TbAuIn (P-62m): calculated and measured properties

Volume: calculated: DFT-r2SCAN 22.81 Å³/atom; DFT-PBE 23.36 Å³/atom | measured: 22.49 Å³/atom (diffraction)